Calculated properties

Calculations on sulvanite-type TaCu<sub>3</sub>S<sub>4</sub> (space group P-43m) (in the Cu<sub>3</sub>TaSe<sub>4</sub> lattice) with PET-OMAD-S (machine-learned potential) (remark: without LO-TO splitting) yield a highest zone-center phonon frequency of 414 cm-1. In experiments on TaCu3S4 (P-43m), the highest zone-centre phonon is 413 cm⁻¹ (nanostructure, Raman).

With PET-OMat-S+D3(BJ) (machine-learned potential), we obtain for Bi3Te2Se (space group P-3m1) (remark: without LO-TO splitting) a highest zone-center phonon frequency of 155 cm-1.

Calculations on NbGaCd<sub>2</sub>O<sub>6</sub> (space group P4/mmm) with SevenNet-l3i5 (machine-learned potential) (remark: without LO-TO splitting) yield a highest zone-center phonon frequency of 756 cm-1.

Calculations on AlScO<sub>3</sub> (space group R3c) with DFT-PBE (remark: without LO-TO splitting) yield a highest zone-center phonon frequency of 680 cm-1.

With DFT-PBEsol, we obtain for wurtzite GaAs (space group P6<sub>3</sub>mc) ((10-10) in-plane biaxial strain of -2%) (remark: without LO-TO splitting) a highest zone-center phonon frequency of 273 cm-1. As measured, GaAs (P63mc) has a highest zone-centre phonon of 267 cm⁻¹ (nanostructure, Raman scattering at room temperature).

Calculations on NbTaAg<sub>2</sub>O<sub>6</sub> (space group C2) with SevenNet-l3i5 (machine-learned potential) (remark: without LO-TO splitting) yield a highest zone-center phonon frequency of 730 cm-1.

Calculations on HfCl<sub>4</sub> (space group P2/c) with PBE+D3(BJ) (remark: without LO-TO splitting) yield a highest zone-center phonon frequency of 385 cm-1.

Calculations on GaIn<sub>2</sub>AsSb<sub>2</sub> (space group P3m1) (uniaxial [1-100] strain of -1%) with DFT-PBE (remark: without LO-TO splitting) yield a highest zone-center phonon frequency of 201 cm-1.

With SevenNet-0 (machine-learned potential), we obtain for Fe4Co5Pd (space group Cmmm) (remark: doubtful: it relaxed to a cell whose proportions differ from the given one's by over 8%; without LO-TO splitting) a highest zone-center phonon frequency of 290 cm-1.

Calculations on TaP (space group Fm-3m) with DFT-PBE (remark: without LO-TO splitting) yield a highest zone-center phonon frequency of 263 cm-1. As measured, TaP (I41md) has a highest zone-centre phonon of 411 cm⁻¹ (single crystal, Raman at room temperature).

With PET-OMAD-S (machine-learned potential), we obtain for TiNbGe2Si2 (space group F222) (remark: without LO-TO splitting) a highest zone-center phonon frequency of 368 cm-1.

With PET-OMAD-S (machine-learned potential), we obtain for hcp Cu (space group P63/mmc) (at 9 GPa) (remark: without LO-TO splitting) a highest zone-center phonon frequency of 289 cm-1.

Calculations on Ga<sub>3</sub>InSe<sub>3</sub>S (space group P3m1) (P = 1 GPa) with PBE+D3(BJ) (remark: without LO-TO splitting) yield a highest zone-center phonon frequency of 319 cm-1.

Calculations on Al3In (space group I4/mmm) with PBE+D3(BJ) (remark: without LO-TO splitting) yield a highest zone-center phonon frequency of 263 cm-1.

With PET-OMAD-S (machine-learned potential), we obtain for BiTl<sub>2</sub>SbS<sub>4</sub> (space group C2/m) (remark: without LO-TO splitting) a highest zone-center phonon frequency of 238 cm-1.

Calculations on MnKRbF<sub>4</sub> (space group I4mm) with SevenNet-0+D3(BJ) (machine-learned potential) (remark: without LO-TO splitting) yield a highest zone-center phonon frequency of 385 cm-1.

Calculations on SrZrO3 (space group Pm-3m) (on the lattice of SrTiO3) with LAK (remark: without LO-TO splitting) yield a highest zone-center phonon frequency of 789 cm-1.

With DFT-r2SCAN, we obtain for hexagonal MoP (remark: without LO-TO splitting) a highest zone-center phonon frequency of 409 cm-1. In the lab, MoP (P-6m2) shows a highest zone-centre phonon of 409 cm⁻¹ (single crystal, Raman at room temperature).

Calculations on BN (space group F-43m) (uniaxial [111] strain of +1.5%) with GFN1-xTB (tight binding) (remark: without LO-TO splitting) yield a highest zone-center phonon frequency of 1005 cm-1. When unstrained BN (zinc blende (cubic), F-43m) is measured, the highest zone-centre phonon is 1056 cm⁻¹ (Raman scattering).

With PBE+D3(BJ), we obtain for a sheet of Bi2SSeTe (+1.5% biaxial strain in its plane) (remark: without LO-TO splitting) a highest zone-center phonon frequency of 222 cm-1.

With DFT-r2SCAN, we obtain for ordered CoGe<sub>0.5</sub>Si<sub>0.5</sub> (space group P2<sub>1</sub>) (uniaxial [001] strain of +2.4%) (remark: without LO-TO splitting) a highest zone-center phonon frequency of 418 cm-1.

Calculations on SnSi<sub>5</sub>C<sub>4</sub>Ge<sub>2</sub> (space group P3m1) with PET-OMat-S (machine-learned potential) (remark: without LO-TO splitting) yield a highest zone-center phonon frequency of 797 cm-1.

With vdW-DF, we obtain for ZrOS (space group P3m1) (remark: without LO-TO splitting) a highest zone-center phonon frequency of 407 cm-1.

Calculations on CeB<sub>6</sub> (space group Pm-3m) with MACE-MPA-0 (machine-learned potential) (remark: without LO-TO splitting) yield a highest zone-center phonon frequency of 1317 cm-1. As measured, CeB6 (Pm-3m) has a highest zone-centre phonon of 1271 cm⁻¹ (single crystal, 300 K, Raman scattering).

Calculations on Al<sub>2</sub>Ga<sub>3</sub>InN<sub>6</sub> (space group P-4m2) with DFT-PBE (remark: without LO-TO splitting) yield a highest zone-center phonon frequency of 750 cm-1.

With PBEsol+D3(BJ)-ATM, we obtain for zinc-blende InAs (space group F-43m) (+2.25% biaxial strain in the (110) plane, other dimensions held) (remark: without LO-TO splitting) a highest zone-center phonon frequency of 205 cm-1. As measured, unstrained InAs (F-43m) has a highest zone-centre phonon of 217 cm⁻¹ (at room temperature, by Raman scattering).

Calculations on a sheet of ZrS2 (+0.75% biaxial strain in its plane) with DFT-r2SCAN (remark: without LO-TO splitting) yield a highest zone-center phonon frequency of 343 cm-1.

With PET-OMat-S (machine-learned potential), we obtain for Fe2CoPd (space group Pmmm) (remark: without LO-TO splitting) a highest zone-center phonon frequency of 232 cm-1.

Calculations on CsCl-type HgLa (space group Pm-3m) (+3% (001) biaxial strain, out-of-plane dimension fixed) with DFT-r2SCAN (remark: without LO-TO splitting) yield a highest zone-center phonon frequency of 60 cm-1.

Calculations on AuCaAs (space group P6<sub>3</sub>/mmc) (+2% (10-10) biaxial strain, out-of-plane dimension fixed) with DFT-PBEsol (remark: without LO-TO splitting) yield a highest zone-center phonon frequency of 201 cm-1.

Calculations on alpha-Bi<sub>2</sub>Mg<sub>3</sub> with DFT-r2SCAN (remark: without LO-TO splitting) yield a highest zone-center phonon frequency of 240 cm-1.

Calculations on Tl<sub>2</sub>SiF<sub>6</sub> (space group Fm-3m) with DFT-PBEsol (remark: without LO-TO splitting) yield a highest zone-center phonon frequency of 700 cm-1. Experiment gives Tl2SiF6 (Fm-3m) a highest zone-centre phonon of 690 cm⁻¹ (powder, ATR infrared spectroscopy).